We ran rev-vdW-DF2 on rock-salt germanium selenide and found that its longitudinal speed of sound in a polycrystal is 4.594 km/s, its transverse speed of sound in a polycrystal is 2.808 km/s and its elastic Debye temperature is 327.4 K.
When unstrained SeO2 (P42/mbc) is measured, the volume is 14.75 Å³/atom (286 K, diffraction). We ran PET-OMAD-S+D3(BJ) (machine-learned potential) on orthorhombic selenium dioxide (space group No. 26) (+1% biaxial strain in the (001) plane) and found that its volume is 13.6 Å³/atom.
We ran PBE on tetragonal Cs₂PbSnBr₆ (space group No. 123) (on the lattice of Cs2PbSnI6) and found that its calculated smallest direct gap is 1.685 eV.
We ran PBEsol on tetragonal HfGeSi₂O₈ (space group No. 119) and found that its lattice constant a is 6.393 Å, its lattice constant c is 5.996 Å, its density is 5.898 g/cm³, its mean distance to the nearest neighbour is 1.707 Å, its shortest distance from Hf to its first shell of neighbours is 2.053 Å and its longest distance from Hf to its first shell of neighbours is 2.257 Å.